1. MgTaNbO6 (space group P42nm), neutral Ta-on-Nb antisite, 36-atom cell: LAK calculated largest spacing between adjacent energy levels near the Fermi level 3.131 eV, calculated HOMO-LUMO energy gap ΔEHL 3.131 eV
2. D022 Ga₃Ta, (100) surface plane, 9.5 Å thick layer: PBE calculated bandgap 0.00 eV
3. BiSb₃Se₃Te₃ (space group #1): PBE+D3(BJ) unit-cell edge length a 4.178 Å, lattice constant b 7.235 Å, lattice parameter c 10.02 Å
4. LiInSe2 (space group Pna21), (010) surface, 8.4 Å film: r2SCAN ionization energy 6.29 eV
5. Si2N2O (space group Cmc21): MACE-MPA-0 (machine-learned potential) atomic volume 12.2 Å³ per atom [observed: volume = 11.70 Å³/atom (diffraction)]
6. Ga3AlN4 (space group P3m1), Si substituting for N (site 1 of 4), 1 in 16: PET-OMat-S (machine-learned potential) ΔE_sub 6.92 eV
7. CdZn2Te3 (space group I-4m2), (100) surface, 6.6 Å film: PBE CBM depth below vacuum 3.60 eV
8. h-magnesium oxide (space group #194), (112̄0) surface plane, 7.0 Å thick layer: PBEsol mean nearest-neighbor separation 1.983 Å, film thickness measured between the outermost atomic centers 5.246 Å, closest atom–atom distance 1.971 Å